First-principles data

| Crystal | Space group | Method | Atomic volume [Å3/atom] | observed |
|---|---|---|---|---|
| Ca2Zn3Ge (calcium zinc germanide) | P-6m2, No. 187 | r2SCAN+rVV10 | 20.9 | - |
| CaNb15C8 (calcium niobium carbide) | Cm, No. 8 | r²SCAN | 14.4 | - |
| LaCuSn2 | P4/nmm | r²SCAN | 25.4 | - |
| Ho3ZrN4 (holmium zirconium nitride) | Cmmm, No. 65 | r²SCAN | 13.6 | - |
| ReFeSi | Pm | r²SCAN | 12.8 | - |
| Ga3AsTe2Se | Cm, No. 8 | r2SCAN+rVV10 | 26.9 | - |
| SrGeTeO6 | P312, No. 149 | r2SCAN+rVV10 | 13.3 | volume 13.34 Å³/atom (diffraction) |
| Pd31RuLa16B32C16 | I-42m, No. 121 | r²SCAN | 13.4 | - |
| L12 ScAl3 | Pm-3m | PBEsol | 16.9 | - |
| Ca32Ti7NbN32 (calcium titanium niobium nitride) | P1, No. 1 | r2SCANh | 15.7 | - |
| VMoO2 (vanadium molybdenum oxide) | Pc, No. 7 | r2SCAN+U | 12.6 | - |
| rock salt PaN | - | r²SCAN | 15.1 | - |